DFT results

Q: What does PBE+U give for crocoite (lead chromate)?
A: The a-axis length is 6.907 Å, the lattice constant b is 7.597 Å, the c is 8.853 Å and the lattice parameter β (conventional cell) is 126.6 degrees.
In the lab, it shows b = 7.406 Å (4.5 K, time-of-flight neutron powder diffraction, on the paper's own axes).

Task: estimate the GFN1-xTB (tight binding) result for trigonal TaSi₃C₄ (P3m1).
Answer: stiffness matrix element C33 369.1 GPa and stiffness matrix element C44 50.78 GPa

Q: What does DFT (PBE) give for CoNiGeSi (P21) (+2.4% uniaxial strain along [010])?
A: The maximum first-shell bond length around cobalt is 2.887 Å and the average transverse strain is -0.761 %.

Task: estimate the DFT (PBEsol) result for tetragonal CaZrPt₆B (P4mm).
Answer: mean atomic volume 16 Å³ per atom

Task: estimate the LDA (VWN) result for trigonal hafnium ditelluride (P-3m1).
Answer: density of states N(E) averaged over approximately EF ± 0.2 eV 0.308 states/eV per atom and mean Fermi velocity ⟨vF⟩ 5.173 10⁵ m/s

Task: estimate the DFT (PBEsol) result for monoclinic V₃Te₄ (C2/m) (fixed V₃Se₄ cell).
Answer: average nearest-neighbor distance 2.497 Å and Te-site bond distance averaged over the first neighbor shell 2.553 Å

Task: estimate the DFT (PBEsol) result for BaSrMn2O6 (P-6m2) (spins alternating (0001) planes).
Answer: largest local magnetic moment (spin contribution) 2.380 Bohr magnetons and energy referenced to the solution from a ferromagnetic initial guess -288.7 meV per Mn atom

Q: What does r2SCAN meta-GGA give for rhombohedral TiTaCSi (R3m)?
A: The density of states N(E) averaged over approximately EF ± 0.2 eV is 0.553 states/eV per atom and the mean Fermi velocity ⟨vF⟩ is 4.676 10⁵ m/s.

Q: What does r2SCAN meta-GGA give for rhombohedral Sr₃CoNiO₆ (R-3c)?
A: The largest local magnetic moment (spin contribution) is 1.710 Bohr magnetons.

Q: What does HSE03 give for tetragonal SrPbTi₂O₆ (P4mm)?
A: The calculated minimum vertical band gap is 3.301 eV.

Q: What does MACE-MPA-0 (machine-learned potential) give for rhombohedral Ta₂NbCo₉ (R3m)?
A: The mean atomic volume is 12 Å³ per atom.

Task: estimate the r2SCAN meta-GGA result for monoclinic ScInN₂ (C2/m) (biaxially strained by +3% in the (001) plane).
Answer: electron effective mass 0.18 m0

Task: estimate the PET-OMat-S+D3(BJ) (machine-learned potential) result for trigonal K₃LiCr₂O₈ (P-3m1).
Answer: shear modulus (VRH average) 14.98 GPa, Young's modulus (Voigt–Reuss–Hill average) 39.55 GPa, stiffness matrix element C11 61.17 GPa, stiffness matrix element C12 35.22 GPa, stiffness matrix element C13 10.84 GPa and stiffness matrix element C33 93.94 GPa

Task: estimate the DFT (PBE) result for orthorhombic titanium orthosilicate (Cmmm) (biaxially strained by +1.6% in the (010) plane).
Answer: mean atomic volume 10 Å³ per atom

Q: What does PBE+D3(BJ) give for rhombohedral MgZn₄O₅ (R3m)?
A: The calculated energy gap is 0.9 eV.
As measured, Mg0.2Zn0.8O (wurtzite, P63mc) has a band gap of 3.58 eV (film, 300 K, UV-Vis transmittance and reflectance).

Q: What does DFT (PBE) give for hexagonal sodium disulfide (P6₃/mmc)?
A: The density ρ is 1.627 g/cm3, the average nearest-neighbor distance is 2.776 Å, the a-axis length is 4.835 Å, the c is 5.552 Å and the shortest distance between sodium and a neighbouring atom is 2.776 Å.
When NaS (α, Na2O2 type, P-62m) is measured, the density is 2.01 g/cm³.

Task: estimate the DFT-LDA result for TaW3S8 (Imm2).
Answer: ΔEf -1.2 eV atom⁻¹

Q: What does MACE-MPA-0 (machine-learned potential) give for Cd2YNbO6 (Cc)?
A: The shear modulus (VRH average) is 11.80 GPa, the Young's modulus (Voigt–Reuss–Hill average) is 33.34 GPa, the νH is 0.413, the polycrystalline longitudinal sound velocity is 3.832 km/s, the speed of sound (shear waves, polycrystal) is 1.474 km/s and the θD^el is 200.1 K.

Q: What does r2SCAN meta-GGA give for trigonal Cd₂HgF₆ (P-3m1) (biaxially strained by +1.5% in the (0001) plane)?
A: The a-axis length is 3.915 Å, the c is 9.276 Å, the density ρ is 7.276 g/cm3, the average nearest-neighbor distance is 2.324 Å, the minimum distance from Cd to its nearest neighbors is 2.292 Å and the maximum first-shell bond length around cadmium is 2.377 Å.

Q: What does rVV10 give for tetragonal TaNbC₂ (P4/mmm)?
A: The density of states N(E) averaged over approximately EF ± 0.4 eV is 0.344 states/eV per atom.

Task: estimate the DFT (PBEsol) result for MnP-type cobalt arsenide.
Answer: bulk modulus 180 GPa
In the lab, CoAs (Pnma) shows a bulk modulus of 123 GPa (MnP-type orthorhombic, high-pressure diffraction).

Q: What does CHGNet 0.3.0+D3(BJ) (machine-learned potential) give for rhombohedral Li₂TaAsO₆ (R3)?
A: The shear modulus (VRH average) is 35.57 GPa, the Young's modulus (Voigt–Reuss–Hill average) is 93.60 GPa, the stiffness matrix element C11 is 207.4 GPa, the stiffness matrix element C12 is 102.8 GPa, the stiffness matrix element C13 is 29.32 GPa and the stiffness matrix element C33 is 102.9 GPa.

Task: estimate the r2SCAN meta-GGA result for rhombohedral YAlN₂ (R-3m).
Answer: minimum optical phonon frequency ω_min at the Γ point (imaginary modes negative) 122.0 cm⁻¹

Task: estimate the DFT (PBEsol) result for fluorite-type cobalt disilicide (Fm-3m) ((001) plane strained biaxially by +1.5%, remaining dimensions unchanged) (remark: doubtful).
Answer: ⟨σ∥⟩ (tension positive) 5.991 GPa